Calculated properties

Calculations on an YBiO₄(001) slab in P2/c, No. 13 (5.4 Å film) with DFT (PBEsol) yield a theoretical minimum direct band gap of 1.616 eV.

With DFT (PBEsol), we obtain for the (010) surface of Cd3Zn2SeTe4 in Imm2 (4.4 Å film) a theoretical minimum direct band gap of 1.542 eV.

With r2SCAN meta-GGA, we obtain for Mg₂CdTe₃ in Cc, No. 9 a theoretical minimum direct band gap of 2.390 eV.

Calculations on a MgCd₂S₂Se(100) slab in Imm2, No. 44 (8.3 Å film) with DFT (PBEsol) yield a theoretical minimum direct band gap of 1.964 eV.

Calculations on a Cs₂AgCuO₄(010) slab in Amm2, No. 38 (13.0 Å film) with r2SCAN meta-GGA yield a theoretical minimum direct band gap of 1.202 eV.

With r2SCAN meta-GGA, we obtain for a LaTiO₃(001) slab in C2/m, No. 12 (11.7 Å film) a theoretical minimum direct band gap of 0.229 eV. Experimentally, bulk LaTiO3 (orthorhombic perovskite, Pnma) has a band gap of 0.2 eV (Mott gap).

Calculations on pyrite-type GeN₂ with DFT (PBEsol) yield a theoretical minimum direct band gap of 2.838 eV.

With PBE0@PBE, we obtain for a MgBeSe₂(112̄0) slab in P3m1, No. 156 (7.8 Å film) a theoretical minimum direct band gap of 4.708 eV.

With optPBE-vdW, we obtain for a KLuO₂(112̄0) slab in P6₃/mmc, No. 194 (8.4 Å film) a theoretical minimum direct band gap of 1.450 eV.

Calculations on a RbLi₂F₃(100) slab in I4/mmm, No. 139 (3.8 Å film) with DFT (PBEsol) yield a theoretical minimum direct band gap of 5.801 eV.

With HISS+SOC, we obtain for the (010) surface of orthorhombic-I HfO2 in Pbca (5.0 Å film) a theoretical minimum direct band gap of 6.143 eV. In the lab, bulk HfO2 (phase not stated) shows a smallest direct gap of 5.9 eV.

With HSE06 hybrid DFT, we obtain for the (010) surface of Cd4ZnTe5 in Cm (9.0 Å film) a theoretical minimum direct band gap of 2.261 eV. When Cd0.8Zn0.2Te (alloy, F-43m) is measured, the optical gap is 1.57 eV (300 K, transmission cut-on energy, optical transmission).

Calculations on Hf3TiS2Se6 in C2/m with r2SCAN meta-GGA yield a theoretical minimum direct band gap of 0.332 eV.

With HSE06+D3, we obtain for a sheet of Hf3Zr2S9Te in Cm (2 layers) a theoretical minimum direct band gap of 0.805 eV.

With HSE06 hybrid DFT, we obtain for ordered Cs₀.₄Li₀.₆I in C2/m, No. 12 a theoretical minimum direct band gap of 4.855 eV.

With HSE06 hybrid DFT, we obtain for a (112̄0) slab of FrLuSe₂ (about 8 Å thick (on the ordered crystal's own axes), with Cs for the outermost Fr) a theoretical minimum direct band gap of 2.929 eV.

Calculations on a Sc₂Se₃(010) slab in P2₁/m, No. 11 (7.6 Å film) with HSE06 hybrid DFT yield a theoretical minimum direct band gap of 2.436 eV. In the lab, bulk Sc2Se3 (Fddd) shows a band gap of 2.13 eV.

With HSE06 hybrid DFT, we obtain for YSc₂N₃ in Pmmn, No. 59 a theoretical minimum direct band gap of 0.964 eV.

With DFT (PBEsol), we obtain for a wolframite-type MgMoO₄(001) slab (7.3 Å film) a theoretical minimum direct band gap of 2.652 eV. When MgMoO4 (C2/m) is measured, the optical gap is 4.97 eV (the energy at which the edge's Urbach tails converge, from 100 to 500 K, by optical absorption, on a single crystal).

Calculations on a 2D slab of BiSb₂GaTe₆ in Cm, No. 8 (3 layers) with HSE03 yield a theoretical minimum direct band gap of 0.669 eV.

Calculations on an Al₄N₂PAs(112̄0) slab in P3m1, No. 156 (3.5 Å film) with HSE06 hybrid DFT yield a theoretical minimum direct band gap of 3.474 eV.

With HSE12, we obtain for a Ba₂AlSiP(010) slab in P2₁/m, No. 11 (13.0 Å film) a theoretical minimum direct band gap of 0.964 eV.

Calculations on an ordered In₀.₈Ga₀.₂P(100) slab in I4̄, No. 82 (9.1 Å film) with r2SCAN meta-GGA yield a theoretical minimum direct band gap of 1.303 eV. Experiment gives bulk In0.8Ga0.2P (alloy, F-43m) a band gap of 1.54 eV (single crystal, 300 K, direct, absorption).

Calculations on a Li₉BiSb₂(001) slab in Immm, No. 71 (6.9 Å film) with evGW0@r2SCAN yield a theoretical minimum direct band gap of 1.651 eV.